Calculated properties

| crystal | symmetry | case | functional | remark | result | experiment |
|---|---|---|---|---|---|---|
| LaY2RhPd2Al3 | Amm2 | -3% uniaxial strain along [001] | DFT-r2SCAN | - | density of states within about 0.2 eV of the Fermi level 0.602 states/eV per atom | - |
| rhombohedral CaScSeS | #160 | - | DFT-PBEsol | - | volume 20.6 Å³/atom | - |
| hexagonal strontium nickelate | - | - | vdW-DF3-opt1 | - | calculated smallest direct gap 1.292 eV | - |
| tetragonal Pb2Lu2O5 | #123 | - | SOGGA | doubtful: the cell is unstable against strain in DFT | elastic constant C11 112.8 GPa; elastic constant C12 196.1 GPa; elastic constant C13 77.66 GPa; elastic constant C33 130.0 GPa; elastic constant C44 22.22 GPa | - |
| trigonal YGeTaO6 | #149 | (0001) plane strained biaxially by -2% | DFT (LDA) | doubtful | hole mass (harmonic mean over directions) 2.084 m_e | - |
| monoclinic CoGe2 (cobalt digermanide) | #12 | (001) plane strained biaxially by +3% | DFT-r2SCAN | - | volume 14.7 Å³/atom | - |
| Pb2LiCuS2F2 | P-4m2 | -3.6% biaxial strain in the (001) plane, other dimensions held | DFT-HSE06 | - | calculated band gap 2.17 eV | - |
| orthorhombic Pd2InPb3 | #42 | - | optPBE-vdW | - | energy of formation -0.22 eV/atom | - |
| monoclinic SiH2Br2 | #15 | - | rVV10 | - | volume 21.6 Å³/atom | - |
| stannite CCdTS | #121 | - | DFT (LDA) | - | volume 20.1 Å³/atom | - |
| cubic TaRuFeTl | #216 | - | DFT-r2SCAN | - | density of states within about 0.2 eV of the Fermi level 0.267 states/eV per atom; mean Fermi velocity 1.927 10⁵ m/s; shear modulus (Hill average) 96.08 GPa; Young's modulus (Hill average) 252.0 GPa; elastic constant C11 330.9 GPa; elastic constant C12 168.8 GPa | - |
| CoPd2PtNi4 | P4/mmm | - | DFT (LDA) | doubtful | magnetocrystalline anisotropy (positive for an easy axis) 0.076 meV/atom; magnetocrystalline anisotropy per volume (positive for an easy axis) 1.034 MJ/m³ | - |
| monoclinic Co3CuNi4 | #8 | (001) plane strained biaxially by -3% | MACE-MPA-0 (machine-learned potential) | - | volume 10.6 Å³/atom | - |
| PbHg3STe3 | R3m | - | SevenNet-0 (machine-learned potential) | - | shear modulus (Hill average) 5.32 GPa; Young's modulus (Hill average) 15.05 GPa; elastic constant C11 37.79 GPa; elastic constant C12 25.79 GPa; elastic constant C13 23.32 GPa; elastic constant C33 46.22 GPa | - |
| CsCl-type VRu | - | P = 8 GPa | vdW-DF-cx | - | volume 12.9 Å³/atom | VRu (Pm-3m) at ambient pressure: volume = 13.50 Å³/atom (diffraction) |
| rhombohedral IrCoGe2Si2 | #166 | - | DFT (LDA) | - | calculated band gap 0.00 eV | - |
| tetragonal InGa2AlP4 | #82 | - | DFT-PBEsol | - | calculated smallest direct gap 1.596 eV | - |
| monoclinic RbZn2I5 | #5 | - | WC | doubtful | hole mass (harmonic mean over directions) 0.858 m_e | - |
| TiMn2In | P4/mmm | on the lattice of TiMn2Al | rSCAN | doubtful | net moment 0.77 μB/atom | - |
| rhombohedral TaMoS2Se2 | #160 | - | rev-vdW-DF2 | - | energy of formation -0.94 eV/atom | - |
| monoclinic Pd3Co7 | #12 | - | PET-OMat-S (machine-learned potential) | - | shear modulus (Hill average) 80.90 GPa; Young's modulus (Hill average) 209.0 GPa; Poisson's ratio (Hill average) 0.292; longitudinal speed of sound in a polycrystal 5.288 km/s; transverse speed of sound in a polycrystal 2.867 km/s; elastic Debye temperature 412.1 K | - |
| rhombohedral Cd3SnMgSe5 | #160 | - | PET-OMat-S (machine-learned potential) | - | lowest optical phonon at the zone centre (negative if imaginary) 27.68 cm⁻¹ | - |
| trigonal PdRu6Sn4 | #156 | P = 6 GPa | MACE-MPA-0 (machine-learned potential) | - | volume 16.6 Å³/atom | - |
| orthorhombic PbSiGe2 | #38 | +1.6% uniaxial strain parallel to [100] | OFR2 | - | density of states within about 0.2 eV of the Fermi level 0.067 states/eV per atom | - |
| tetragonal PdCu2Al | #123 | - | LAK | - | calculated band gap 0.00 eV | - |
| cubic TiMnFePt | #216 | - | rVV10 | - | energy of formation -0.36 eV/atom | - |
| tetragonal CdPt4PdSb | #123 | - | DFT-HSE06 | - | calculated band gap 0.00 eV | - |
| La4FeCuCo2Ge8 | Cm | - | DFT-r2SCAN | - | lattice constant a 8.667 Å; lattice constant b 8.487 Å; lattice constant c 8.745 Å; density 7.322 g/cm³; mean distance to the nearest neighbour 2.557 Å; β of the conventional cell 104.3 ° | - |
| rhombohedral GdCuAl4Ge2 | #166 | - | DFT-PBEsol | - | net moment 0.88 μB/atom | - |
| hexagonal Hf3Rh2CoAl3 | #189 | - | SevenNet-0 (machine-learned potential) | doubtful: it relaxed to a cell whose proportions differ from the given one's by over 8% | shear modulus (Hill average) 24.27 GPa; Young's modulus (Hill average) 69.05 GPa; elastic constant C11 185.5 GPa; elastic constant C12 148.8 GPa; elastic constant C13 137.3 GPa; elastic constant C33 146.4 GPa | - |
| trigonal Sn2GeS6 | #164 | - | DFT-HSE06 | - | calculated band gap 1.60 eV | - |
| triclinic C48H20Cl4 | #2 | P = 4 GPa | rVV10 | doubtful: the cell isn't fully relaxed; without LO-TO splitting | top optical phonon 3248 cm-1 | - |